Computed values

Within DFT (PBEsol), a sheet of WMoTe4 (remark: doubtful) is found to have a density of states N(E) averaged over approximately EF ± 0.2 eV of 0.185 states/eV per atom.
ReSSe (Imm2) was studied in r2SCAN meta-GGA (remark: doubtful: it includes the strain energy of another functional's geometry), where its formation enthalpy equals -0.28 eV per atom.
TiAl₂O₅ (Cmc2₁) ([010] axis strained uniaxially by +2%) was studied in DFT (PBEsol), where its atomic volume equals 10.3 Å³ per atom.
Experimentally, unstrained GaFeO3 (Pna21) has an ordered moment of 3.9 μB (for Fe, Fe1 site). GaFeO3 (R32) (-2.4% biaxial strain in the (11-20) plane) was studied in optB88-vdW (remark: not the ground state), where its maximum atom-resolved spin moment equals 4.040 Bohr magnetons.